Calculated properties

When calcium magnesium metasilicate diopside is calculated with SCAN, the bulk modulus is 117 GPa. As measured, it has a bulk modulus of 114 GPa (diopside, 300 K). We ran r²SCANh on sphene (calcium titanium silicate) [C2/c] and found that its bulk modulus is 140 GPa. When it is measured, the bulk modulus is 131.4 GPa (titanite A2/a, isothermal, high-pressure A2/a phase, fit to data above 3.6 GPa, K' fixed at 4, high-pressure X-ray diffraction). We ran HSEsol on half-Heusler HfCoSb and found that its bulk modulus is 168 GPa. When alpha-copper indium diselenide is calculated with DFT-r2SCAN, the bulk modulus is 61 GPa. Experiment gives CuInSe2 (I-42d) a bulk modulus of 53.6 GPa (chalcopyrite). When half-Heusler ErPdBi is calculated with BEEF-vdW, the bulk modulus is 76 GPa. When cubic perovskite potassium manganese fluoride is calculated with AM05, the bulk modulus is 64 GPa. Measurements on KMnF3 (Pm-3m) find a bulk modulus of 64.89 GPa (cubic perovskite, 298 K, adiabatic, from single-crystal elastic constants, ultrasonic pulse). We ran revPBE, Reuss's bound, as under hydrostatic pressure on CeRhAs [Pnma] and found that its bulk modulus is 87 GPa. When it is measured, the bulk modulus is 70 GPa (250 K, synchrotron powder XRD in a diamond anvil cell to 2.5 GPa). We ran DFT-HSE06 on rutile cobalt(II) fluoride and found that its bulk modulus is 108 GPa. Experimentally, it has a bulk modulus of 104 GPa (at room temperature, by x-ray diffraction under pressure).